Volume: calculated and measured

Sc3SnB (Pm-3m): expt.: 19.10 Å³/atom (diffraction) | calculated: GGA-PBEsol 19.49 Å³/atom; r²SCAN 20.07 Å³/atom; DFT-LDA 18.84 Å³/atom
K2[B(OH)3](C4H2O4) (P212121): expt.: 11.74 Å³/atom (296 K, diffraction) | calculated: r²SCAN 11.65 Å³/atom; r2SCAN+rVV10 11.18 Å³/atom
SrNbO3 (Pnma): expt.: 13.07 Å³/atom (diffraction) | calculated: GGA-PBE 13.32 Å³/atom; r²SCAN 13.08 Å³/atom; GGA-PBEsol 12.88 Å³/atom
Co2B2O5 (P-1): expt.: 9.05 Å³/atom (diffraction); 9.73 Å³/atom (diffraction) | calculated: r2SCAN+U+rVV10 9.63 Å³/atom; r²SCAN 9.64 Å³/atom; GGA-PBE 9.92 Å³/atom
C2H4N6O4 (P-1): expt.: 10.45 Å³/atom (153 K, diffraction) | calculated: r2SCAN+rVV10 9.95 Å³/atom
B2 MgHg: expt.: 20.35 Å³/atom (diffraction) | calculated: GGA-PBE 21.47 Å³/atom; GGA-PBEsol 20.31 Å³/atom; DFT-LDA 19.56 Å³/atom
seligmannite (PbCuAsS3): expt.: 22.44 Å³/atom (diffraction); 22.49 Å³/atom (diffraction) | calculated: vdW-DF2 26.34 Å³/atom; PBE0 23.49 Å³/atom; GGA-PBEsol 21.89 Å³/atom
ilmenite NiTiO3: expt.: 10.08 Å³/atom (diffraction); 10.11 Å³/atom (diffraction) | calculated: HSE 10.06 Å³/atom; r²SCAN 10 Å³/atom; DFT-LDA 9.42 Å³/atom
K2BiWO4(PO4) (Ibca): expt.: 16.63 Å³/atom (293 K, diffraction) | calculated: r²SCAN 16.74 Å³/atom
Fe3(PO4)2(OH)3 (Pbcn): expt.: 9.81 Å³/atom (diffraction) | calculated: r2SCAN+U 9.86 Å³/atom
C6H3ClN2O4 (P212121): expt.: 12.14 Å³/atom (150 K, diffraction) | calculated: r2SCAN+rVV10 11.55 Å³/atom
Zr3V2Ga4 (Pnma): expt.: 17.62 Å³/atom (diffraction) | calculated: r²SCAN 17.49 Å³/atom
C14H18Br2I2N2 (P-1): expt.: 12.17 Å³/atom (120 K, diffraction) | calculated: GGA-PBEsol 13 Å³/atom; DFT-LDA 11.21 Å³/atom; r²SCAN 12.97 Å³/atom
β-LiGaO2: expt.: 10.75 Å³/atom (diffraction) | calculated: GGA-PBEsol 10.79 Å³/atom; r²SCAN 10.72 Å³/atom; GGA-PBE 11.16 Å³/atom
K2HgPt(CN)6·2H2O (P21/c): expt.: 16.22 Å³/atom (diffraction) | calculated: r2SCAN+rVV10 15.41 Å³/atom
Y(HSeO3)(SeO3)·2H2O (P212121): expt.: 11.44 Å³/atom (120 K, diffraction) | calculated: r2SCAN+rVV10 11.21 Å³/atom